Q: What does PET-MAD-S 1.6 (machine-learned potential) give for Ag$_3$AsS$_3$Te (space group No. 160) (remark: doubtful: it relaxed to a cell whose proportions differ from the given one's by over 8%)?
A: The volume is 32.5 Å³/atom.

Q: What does DFT (r2SCAN) give for the Rh-Ni-Cu-Al compound Rh$_2$NiCuAl$_4$ (space group No. 38) (at a pressure of 5 GPa)?
A: The longest distance from Cu to its first shell of neighbours is 3.165 Å and the change in volume is -2.555 %.

Q: What does DFT (r2SCAN) give for beryllium cadmium oxide (BeCd$_5$O$_6$) (space group No. 156)?
A: The volume is 14.9 Å³/atom.

Q: What does DFT (r2SCAN) give for antifluorite K$_2$O?
A: The volume is 21.5 Å³/atom.
When it is measured, the volume is 22.22 Å³/atom (diffraction).

Q: What does DFT (r2SCAN) give for LaAu4In3 (space group P4/mmm)?
A: The volume is 23.7 Å³/atom.

Q: What does SCAN give for Bi$_2$PS (space group No. 166) (fixed Bi$_2$AsS cell) (remark: doubtful)?
A: The density of states within about 0.2 eV of the Fermi level is 0.521 states/eV per atom.

Q: What does DFT (r2SCAN) give for the Co-Ag-Ni-Cu compound CoAg$_2$Ni$_6$Cu$_6$ (space group No. 42) (at a pressure of 6 GPa)?
A: The net moment is 0.36 μB/atom.

Q: What does DFT (r2SCAN) give for Hg$_2$Zn$_3$S$_2$Te$_3$ (space group No. 160) (under uniaxial strain of +3% in the [1-100] direction)?
A: The energy relative to the unstrained cell is 3.628 meV/atom and the uniaxial stress, positive in tension is 1.448 GPa.